Task: estimate the SG4 result for Sn6Si3C (I-4m2) (at 2 GPa).
Answer: volume 24.8 Å³/atom

Q: What does r2SCAN give for InBPSb (P3m1, trigonal) (uniaxial strain ∥ [11̄00]: -1.2%)?
A: The energy relative to the unstrained cell is 1.394 meV/atom and the uniaxial stress, positive in tension is -1.640 GPa.

Task: estimate the PBE0 result for Sn₄Ge₄SeSTe₆ (Pm, monoclinic) (ε_biax = -2% in the (001) plane) (remark: doubtful).
Answer: computed band gap 0.83 eV

Measurements on IrGe (Pnma) find a volume of 15.37 Å³/atom (diffraction).
Q: What does PBEsol give for IrGe (Pnma, orthorhombic)?
A: The volume is 15.4 Å³/atom.

Task: estimate the PBEsol result for Rb₂GeCl₄ (C2/m, monoclinic) (remark: doubtful).
Answer: electron effective mass 0.76 m_e

Q: What does PET-OMAD-S+D3(BJ) (machine-learned potential) give for In₃GaAl₃P₇ (R3m, rhombohedral)?
A: The shear modulus (Hill average) is 35.42 GPa, the Young's modulus (Hill average) is 92.32 GPa, the elastic constant C11 is 132.3 GPa, the elastic constant C12 is 54.07 GPa, the elastic constant C13 is 46.05 GPa and the elastic constant C33 is 147.4 GPa.

Task: estimate the EAM (force field) result for Fe₄Pd₄Pt₅ (I4/m, tetragonal).
Answer: volume 13.6 Å³/atom

Task: estimate the HSE06 result for InBiSe2 (R3m) (+1.5% uniaxial strain along [1-100]).
Answer: computed band gap 0.60 eV

Task: estimate the PBEsol result for CoAg₆Al (P4/mmm, tetragonal) (ε_biax = +1.5% in the (001) plane).
Answer: strain normal to the (001) plane -2.140 %

Task: estimate the PBEsol+U result for BaPtO₃ (P6₃/mmc, hexagonal).
Answer: electron effective mass 0.88 m_e

Task: estimate the LAK result for TiTa₇ (P4/mmm, tetragonal).
Answer: density of states within about 0.2 eV of the Fermi level 1.365 states/eV per atom

Task: estimate the vdW-DF2 result for V₁₂W₂SiGe (Fm3̄, cubic).
Answer: formation energy -0.10 eV/atom

Q: What does SevenNet-l3i5 (machine-learned potential) give for LuSbO₄ (P2/c, monoclinic)?
A: The shear modulus (Hill average) is 64.73 GPa, the Young's modulus (Hill average) is 167.5 GPa, the Poisson's ratio (Hill average) is 0.293, the longitudinal speed of sound in a polycrystal is 5.314 km/s, the transverse speed of sound in a polycrystal is 2.873 km/s and the elastic Debye temperature is 408.9 K.

Task: estimate the HSE06 result for Cu₂ZnCdGa₂S₆ (P1, triclinic) (ε_biax = -2.4% in the (001) plane).
Answer: electron effective mass 0.20 m_e

Q: What does PBEsol give for W₂CoPtSi₂ (R3̄m, rhombohedral)?
A: The formation energy is 0.25 eV/atom.

Task: estimate the B3PW91 result for GdInSe₂ (R3̄m, rhombohedral).
Answer: largest spin moment on one atom 6.863 μB

Q: What does PET-MAD-S 1.6 (machine-learned potential) give for MgLaAgGa₂ (I4̄m2, tetragonal)?
A: The shear modulus (Hill average) is 27.80 GPa, the Young's modulus (Hill average) is 73.31 GPa, the elastic constant C11 is 92.59 GPa, the elastic constant C12 is 61.25 GPa, the elastic constant C13 is 52.03 GPa and the elastic constant C33 is 91.04 GPa.

Task: estimate the HSE06 result for InB₃NP₃ (Pm, monoclinic).
Answer: density of states within about 0.2 eV of the Fermi level 0.128 states/eV per atom

Q: What does r2SCAN+SOC give for Mo₂Mn (I4/mmm, tetragonal) (lattice parameters set to Nb₂Mn values)?
A: The density of states within about 0.2 eV of the Fermi level is 0.929 states/eV per atom, the largest spin moment on one atom is 3.477 μB and the largest orbital moment on one atom, in size is 0.020 μB.

Task: estimate the PET-OMAD-S+D3(BJ) (machine-learned potential) result for InSeBr (P6₃mc, hexagonal).
Answer: volume 26.2 Å³/atom

Task: estimate the HSE06@PBE result for Hf3Si3N8 (C2).
Answer: computed band gap 3.06 eV

Task: estimate the PET-OMat-S (machine-learned potential) result for Ce₂PdPt₅Al₄ (Cmmm, orthorhombic).
Answer: shear modulus (Hill average) 67.48 GPa, Young's modulus (Hill average) 172.8 GPa, Poisson's ratio (Hill average) 0.281, longitudinal speed of sound in a polycrystal 4.452 km/s, transverse speed of sound in a polycrystal 2.458 km/s and elastic Debye temperature 309.9 K

Measurements on Ti3Ir (Pm-3n) find a band gap of 0 eV (a metal, no gap).
Task: estimate the PBEsol result for Ti₃Ir (Immm, orthorhombic).
Answer: computed band gap 0.00 eV

Task: estimate the BEEF-vdW result for CoNi₃Si₄ (R3, rhombohedral) (ε_biax = +2% in the (112̄0) plane).
Answer: density of states within about 0.2 eV of the Fermi level 0.307 states/eV per atom

Q: What does r2SCAN+D3(BJ) give for CO₂-III (Cmce, orthorhombic) (at a pressure of 2 GPa)?
A: The electron effective mass is 0.74 m_e.

Q: What does vdW-DF-cx give for FeZn (P4/mmm, tetragonal)?
A: The magnetic moment is 1.14 μB/atom.

Q: What does PET-OMAD-S (machine-learned potential) give for Nb₆InGa (Pm3̄, cubic) (uniaxial strain ∥ [111]: +2.4%)?
A: The energy relative to the unstrained cell is 2.586 meV/atom and the uniaxial stress, positive in tension is 1.969 GPa.

Task: estimate the HSE06 result for LaAuSe₂ (Pc, monoclinic).
Answer: formation energy -1.42 eV/atom

Task: estimate the PBE+U result for NaCo₃O₂F₆ (P2₁/c, monoclinic).
Answer: magnetic moment 0.00 μB/atom

Task: estimate the vdW-DF-C09 result for Ca₂Sr₂SiGe (P4̄m2, tetragonal).
Answer: computed band gap 0.78 eV

Q: What does SCAN+rVV10 give for Sr2TaO4 (I4/mmm)?
A: The volume is 14.4 Å³/atom.

Task: estimate the PBEsol+SOC result for RhCo₂Ni (Pmm2, orthorhombic) (ε_biax = +1.5% in the (001) plane).
Answer: density of states within about 0.2 eV of the Fermi level 1.036 states/eV per atom, largest spin moment on one atom 1.785 μB and largest orbital moment on one atom, in size 0.080 μB